Calculated properties

Calculations on Bi2P2Te2S (P2/m, No. 10) with AM05 yield a volume of 26.0 A^3/atom. Calculations on SeS5 (P1, No. 1) with PBE+D3(BJ) yield a volume of 23.9 A^3/atom. Calculations on Cd8Te3Se5 (Cm, No. 8) with GGA-PBEsol yield a volume of 30.9 A^3/atom. Experimentally, Bi (R-3m) has a volume of 35.07 Å³/atom (78 K, diffraction). With GGA-PBEsol, we obtain for rhombohedral bismuth a volume of 34.4 A^3/atom. Calculations on AlInGa6N8 (Cm, No. 8) with GFN1-xTB (tight binding) yield a volume of 13.3 A^3/atom. With GGA-PBE, we obtain for Al4As3F3 (Cm, No. 8) a volume of 18.6 A^3/atom. With GGA-PBEsol, we obtain for zinc-blende SiGe a volume of 21.5 A^3/atom. With rSCAN, we obtain for TaMo2N3 (R32, No. 155) a volume of 10.3 A^3/atom.